Simulation summary

Pd<sub>3</sub>Mg [I4/mmm, No. 139] by r2SCAN+SOC => calculated E<sub>gap</sub> 0.0 eV
GaAl<sub>2</sub>P<sub>2</sub>Sb [I-4m2, No. 119], +3% (001) biaxial strain by PBEsol (remark: without LO-TO splitting) => highest optical phonon frequency at Γ 391 cm⁻¹
Sr<sub>4</sub>As<sub>2</sub>ClBr [P2/m, No. 10], +2% (100) biaxial strain by r²SCAN (remark: without LO-TO splitting) => highest optical phonon frequency at Γ 172 cm⁻¹
KZnSb [P63/mmc] by r²SCAN => enthalpy of formation -0.5 eV atom⁻¹
BaLuAgSe<sub>3</sub> [Cmcm, No. 63] by HSE06 => atomic volume 27 Å³ per atom
bronze-phase TiO<sub>2</sub>, +1% [010] uniaxial strain, lateral dimensions fixed by r²SCAN => mean nearest-neighbour (NN) spacing 1.858 angstrom, d<sub>min</sub>(O–first shell) 1.766 angstrom, first-shell O bond distance (max.) 2.131 angstrom
cyclohexasulfur (S), at 2 GPa by r2SCAN+D3(BJ) => lowest optical phonon frequency at Γ (imaginary shown as negative) 115.3 cm⁻¹
SnGeO<sub>2</sub> [P4/nmm, No. 129], +1% uniaxial deformation along [100] by LDA => calculated E<sub>gap</sub> 0.7 eV
Ti<sub>3</sub>W<sub>3</sub>Au<sub>2</sub> [R32, No. 155] by PBEsol+DMFT => maximum PM-phase persistent d-shell moment 0.137 μB, largest instantaneous d-electron local moment 1.602 μB
wurtzite BeTe by GFN1-xTB (tight binding) => atomic volume 21 Å³ per atom
TiRh2Ge [I4/mmm] by HSE06 => calculated E<sub>gap</sub> 0.0 eV
wurtzite CdSe, at 0.5 GPa by Stillinger-Weber (force field) => atomic volume 27 Å³ per atom; vs experiment: CdSe (P63mc) at ambient pressure: volume 28.05 Å³/atom (diffraction)
Bi2S2Se [Immm] by r2SCAN+D4 (remark: doubtful) => electron band mass 0.19 m0
α-B [R-3m, No. 166], +0.75% uniaxial deformation along [11-20] by PBEsol => atomic volume 7 Å³ per atom; vs experiment: unstrained B (R-3m): volume 7.32 Å³/atom (diffraction)
LaO<sub>2</sub> [C2/m, No. 12] by LDA => calculated E<sub>gap</sub> 3.4 eV
AgAlS<sub>2</sub> [P3m1, No. 156], +3% biaxial strain parallel to (0001), zero out-of-plane strain by r²SCAN => lowest optical phonon frequency at Γ (imaginary shown as negative) 18.59 cm⁻¹, ε<sub>∞</sub> (isotropic average) 6.684, zero-frequency electronic refractive index (directional average) 2.585, optical anisotropy Δn (n<sub>e</sub> − n<sub>o</sub>) 0.158; vs experiment: unstrained AgAlS2 (chalcopyrite, I-42d): refractive index 2.3
Ta<sub>4</sub>Ni<sub>3</sub> [P6/mmm, No. 191] by LDA => atomic volume 14 Å³ per atom
LaSbO<sub>4</sub> [I4<sub>1</sub>/a, No. 88] by PBEsol => ε(0) 22
Ni<sub>5</sub>Sb [Cmmm, No. 65] by optB88-vdW => density of states within about 0.2 eV of the Fermi energy 1.396 states/eV per atom
RbVBr<sub>6</sub> [C2/m, No. 12] by HSE06 => calculated E<sub>gap</sub> 1.4 eV
SrLiSF [P4/nmm, No. 129] by BEEF-vdW => Debye temperature Θ<sub>D</sub> from the average sound velocity 376.8 K
Na2LiPb [F-43m] by LDA => density of states within about 0.2 eV of the Fermi energy 0.501 states/eV per atom, mean Fermi speed 5.564 10⁵ m/s, Hill shear modulus 10.01 GPa, VRH Young's modulus 26.17 GPa, elastic constant C<sub>11</sub> 27.84 GPa, elastic constant C<sub>12</sub> 20.16 GPa
Sr2PbO4-type Cd<sub>2</sub>SnO<sub>4</sub>, +2.4% biaxial strain parallel to (100), zero out-of-plane strain by evGW@r2SCAN => calculated lowest direct bandgap 1.679 eV
TaRh2Al3 [P4/mmm] by r²SCAN => calculated E<sub>gap</sub> 0.0 eV